Calculated properties

Al4NPAs2 (space group Cm) (+3% biaxial strain in the (001) plane) was studied in PBEsol, where its strain energy equals 14.09 meV per atom and its average in-plane stress (σ_xx + σ_yy)/2 (tensile > 0) equals 3.952 GPa.
Within PBE, CoCu (space group P-6m2) (remark: doubtful: it includes the strain energy of another functional's geometry) is found to have a ΔH_f of 0.2 eV/atom.
Within LAK, ScAl3N4 (space group P-43m) (on the lattice of GaAl3N4) is found to have a theoretical smallest direct gap of 4.573 eV.
Zn5Se4Te (space group I-4m2) was studied in PBE, where its unit cell dimension a equals 4.127 angstrom, its lattice parameter c equals 29.04 angstrom, its ρ_calc equals 5.172 g/cm^3, its mean nearest-neighbour distance equals 2.511 angstrom, its shortest Te nearest-neighbour distance equals 2.629 angstrom and its longest Te–neighbour distance in the first coordination sphere equals 2.629 angstrom.
Within PBE, AgGaSe2 (space group P3m1) (on the lattice of AgInSe2) is found to have a density of states N(E) averaged over approximately E_F ± 0.2 eV of 0.308 states/eV per atom.
Within PET-OMat-S (machine-learned potential), CuSn4 (space group I4/mmm) is found to have a cell volume per atom of 24 Å^3/atom.
Within PBEsol, 2H-SiGe (+1% biaxial strain in the (0001) plane) is found to have a perpendicular strain ε_⊥ along the (0001) normal of -0.278 %.
Within PBEsol, MnTe (manganese monotelluride) (space group P6_3/mmc) (-0.5% biaxial strain in the (0001) plane) is found to have a unit cell dimension a of 3.952 angstrom, a ρ_calc of 7.212 g/cm^3, a mean nearest-neighbour distance of 2.760 angstrom, a shortest Te nearest-neighbour distance of 2.760 angstrom, a longest Te–neighbour distance in the first coordination sphere of 2.760 angstrom and a perpendicular strain ε_⊥ along the (0001) normal of 0.389 %. As measured, unstrained MnTe (NiAs type, P63/mmc) has a = 4.132, c = 6.712 Å. As measured, unstrained MnTe (α, NiAs type, P63/mmc) has a density of 6.062 g/cm³ (298 K, X-ray unit cell volume).
Within r2SCAN, Ti2TaW3 (space group P3m1) is found to have a cell volume per atom of 16 Å^3/atom.
WMoSe2Te2 (space group P-6m2) (-2.25% biaxial strain in the (0001) plane) was studied in PBE+D3(BJ), where its strain energy equals 14.35 meV per atom and its average in-plane stress (σ_xx + σ_yy)/2 (tensile > 0) equals -4.781 GPa.
Within PET-OMAD-S (machine-learned potential), α-copper indium selenide (-2% uniaxial strain along [001]) is found to have a strain energy of 0.953 meV per atom and a longitudinal stress in uniaxial tension (+) or compression (−) of -0.589 GPa.
Mn3Ir2Al3 (space group P-6m2) (-2% uniaxial strain along [0001]) was studied in PBE, where its strain averaged over the two transverse directions equals 0.243 %.
Within PBE, InCrO3 (space group R3c) (-1% biaxial strain in the (11-20) plane) is found to have a net spin moment of 0.6 μB/atom.
low quartz (silicon(IV) oxide) was studied in PBEsol, where its theoretical smallest direct gap equals 5.993 eV. As measured, SiO2 (P42/mnm) has an optical gap of 8.75 eV (single crystal, 290 K, optical absorption threshold).
Within HSE06@PBE, 4H-SnS2 (space group P63mc) is found to have a theoretical energy band gap of 1.9 eV. Experimentally, it has a band gap of 2.22 eV (4-layer polytype, optical absorption).
Within HSE06@PBE, AlN (aluminium nitride) (+1.5% biaxial strain in the (0001) plane) is found to have a theoretical energy band gap of 5.1 eV. Experiment gives unstrained AlN (P63mc) a band gap of 6.1 eV (direct).
WO3 (tungstia) (space group Cmcm) (+1.6% biaxial strain in the (010) plane) was studied in PET-OMAD-S (machine-learned potential), where its cell volume per atom equals 14 Å^3/atom. When unstrained WO3 (P21/c) is measured, the volume is 13.24 Å³/atom (diffraction).
LuS (lutetium monosulfide) (space group P6_3/mmc) was studied in PBEsol (remark: doubtful), where its energy relative to the rock-salt phase equals 91.75 meV per atom.
Hg2STe (space group R3m) (+1.5% uniaxial strain along [11-20], other dimensions held) was studied in Stillinger-Weber (force field), where its strain energy equals 1.381 meV per atom and its longitudinal stress in uniaxial tension (+) or compression (−) equals 1.075 GPa.
Within revPBE, Ga6P4AsSb (space group Cm) (remark: doubtful: the gap is so narrow that the bands may be inverted) is found to have a hole effective mass (harmonic mean over directions) of 0.133 m_0.
A two-dimensional (2D) nanosheet of Ba3SnO4 (+1% uniaxial strain along a shortest lattice vector) was studied in HSE06@PBE (remark: doubtful), where its E_vac − E_VBM equals 4.2 eV.
MnS (manganous sulfide) (space group Cmc2_1) was studied in PBEsol, where its cell volume per atom equals 19 Å^3/atom. Experimentally, MnS (F-43m) has a volume of 21.95 Å³/atom (diffraction).
Within r2SCAN, ZrTe2 (space group P-3m1) (+3% biaxial strain in the (0001) plane, other dimensions held) is found to have a density of states N(E) averaged over approximately E_F ± 0.2 eV of 0.207 states/eV per atom and an average electron speed at the Fermi level of 4.161 10⁵ m/s.
Mg2ZrTiO6 (space group P4/mmm) was studied in PBE, where its cell volume per atom equals 13 Å^3/atom.